According to GGA-PBEsol, SnNiCu2S4 [I-4] has a volume of 18 Å³ per atom. At the GGA-PBEsol level, Re2NbTa [C2/m] shows a volume of 16 Å³ per atom. According to PBE+D3(BJ), LaAsO4 [I41/amd] (external pressure of 8 GPa) has a volume of 14 Å³ per atom. According to GGA-PBEsol, Ni3PtGeSi3 [Pm] (external pressure of 3 GPa) has a volume of 13 Å³ per atom. At the GGA-PBEsol level, GaAlAs2 [Cm] (Cm-ordered, unlike-pair fraction 50%) shows a volume of 23 Å³ per atom. According to GGA-PBEsol, WGeSi [I4mm] (external pressure of 12 GPa) has a volume of 13 Å³ per atom. At the PET-OMat-S (machine-learned potential) level, Pt2FeMn [Pmmm] shows a volume of 14 Å³ per atom. According to rev-vdW-DF2, SnGe3Te4 [Pm] has a volume of 29 Å³ per atom. At the MACE-MPA-0 (machine-learned potential) level, AlGa2In3Sb6 [P3m1] (P3m1-ordered, unlike-pair fraction 25%) shows a volume of 33 Å³ per atom. According to PET-OMat-S (machine-learned potential), Ga6As3PSb2 [P1] (biaxially strained by +1.5% in the (001) plane) has a volume of 26 Å³ per atom. At the r²SCAN level, rock-salt ScN [Fm-3m] shows a volume of 11 Å³ per atom. As measured, it has a volume of 11.46 Å³/atom (diffraction). According to GGA-PBEsol, Al2PBi [R-3m] (-1.2% biaxial strain in the (0001) plane) has a volume of 20 Å³ per atom. According to rigid-ion Morse (force field), SnTiSr2O6 [Fm-3m] (biaxially strained by -1% in the (001) plane) has a volume of 13 Å³ per atom. At the rVV10 level, InGaBN3 [Amm2] shows a volume of 13 Å³ per atom. At the GGA-PBE level, FePd [R-3m] (-3% biaxial strain in the (10-10) plane) shows a volume of 14 Å³ per atom. At the GGA-PBE level, TiNbPb2O6 [P4/mmm] shows a volume of 13 Å³ per atom.